Task: estimate the RPA, on RPBE's structures result for the (001) surface of SrRuGe [P4/nmm].
Answer: E_ads^RPA(CO) -0.22 eV

Task: estimate the DD-r²SCANH with spin-orbit coupling result for La₂O₉Si₃ [#176].
Answer: theoretical energy band gap 7.86 eV

Task: estimate the r2SCAN meta-GGA result for B in an interstitial position (Bᵢ) in Co₂MnSn [#225].
Answer: partial atomic volume of a single added B atom 14.8 Å3 and change in total cell magnetisation on addition of one boron atom 1.84 μ_B

Task: estimate the r²SCAN+rVV10 result for Zn2BeO3 [Cmc21].
Answer: theoretical density 5.30 g cm⁻³, energy relative to the most stable decomposition products 16 meV atom⁻¹ and cohesive energy 4.71 eV/atom

Task: estimate the r²SCAN+U result for MgO₁₀V₄ [#2].
Answer: theoretical energy band gap 1.06 eV

Q: What does HSEsol give for Mg8Cd7ZnSe8S8 [Cm]?
A: The net magnetic moment μ is 0.00 μB per atom.

Task: estimate the r2SCAN meta-GGA result for LaP₂Pt₂Sr [#194].
Answer: cell volume per atom 21.6 A^3/atom

Task: estimate the r2SCAN meta-GGA result for the (0001) surface of ilmenite CdTiO3 [R-3].
Answer: ionisation energy 5.81 eV

Q: What does r²SCAN+rVV10 give for an Au₂CdS₂Se₂Si(201) slab [#5] (remark: from the mean of two faces 0.4 eV apart)?
A: The electron affinity (semilocal DFT) is 4.13 eV and the ionization energy (IE) calculated with a semilocal XC functional is 6.28 eV.

Task: estimate the RPBE result for a Ga₂ZnZr(111) slab [#123].
Answer: energy of hydrogen adsorption with the revised Perdew–Burke–Ernzerhof (RPBE) functional -0.176 eV

Q: What does r2SCAN meta-GGA give for Sc2RuSi2 [C2/m]?
A: The formation enthalpy is -0.93 eV/atom.

In the lab, Ba2MnTe3 (Pnma) shows a volume of 36.36 Å³/atom (diffraction).
Task: estimate the r²SCAN+rVV10 result for Ba₂MnTe₃ [#62].
Answer: cell volume per atom 36.3 A^3/atom

Q: What does HSE06 hybrid DFT give for InP₃Sr₃ [#62]?
A: The theoretical energy band gap is 1.43 eV.

Q: What does r²SCAN+rVV10 give for DySbTe₃ [#160]?
A: The modulus of elasticity in shear is 21 GPa and the E is 51 GPa.

Q: What does r²SCAN+rVV10 give for Br₈Na₂Pb₃ [#166]?
A: The theoretical density is 4.78 g cm⁻³, the energy relative to the most stable decomposition products is 57 meV atom⁻¹ and the cohesive energy is 3.03 eV/atom.

Task: estimate the r²SCAN+rVV10 result for InRbTe [#63].
Answer: modulus of elasticity in shear 10 GPa and E 27 GPa

Task: estimate the r2SCAN meta-GGA result for N₂OZr₂ [#12] (remark: no self-trapped carrier was found).
Answer: self-trapped hole (STH) binding energy 0.00 eV

Q: What does DFT (PBEsol) give for CGe₂Sc₄ [#139]?
A: The net magnetic moment μ is 0.00 μB per atom.

Q: What does r²SCAN+rVV10 give for BiGeTe₃ [#148]?
A: The formation enthalpy is -0.19 eV/atom.

Task: estimate the r²SCAN+U result for 12R-Rb2LiFeF6 [R-3m].
Answer: formation enthalpy -2.98 eV/atom

Task: estimate the r2SCAN meta-GGA result for the (210) surface of cobalt monoboride (CoB) [#62] (without spin polarization).
Answer: E_surf 2.43 J m⁻²

Q: What does r²SCAN+U give for B₂FeO₆Sn [#148]?
A: The modulus of elasticity in shear is 66 GPa and the E is 174 GPa.

Q: What does r²SCAN+rVV10 give for Cd24Be7SnSe32 [P-43m]?
A: The theoretical density is 5.46 g cm⁻³, the energy relative to the most stable decomposition products is 50 meV atom⁻¹ and the cohesive energy is 3.04 eV/atom.

Task: estimate the r2SCAN meta-GGA result for an In₂NSr₆(110) slab [#225].
Answer: E_surf 0.56 J m⁻²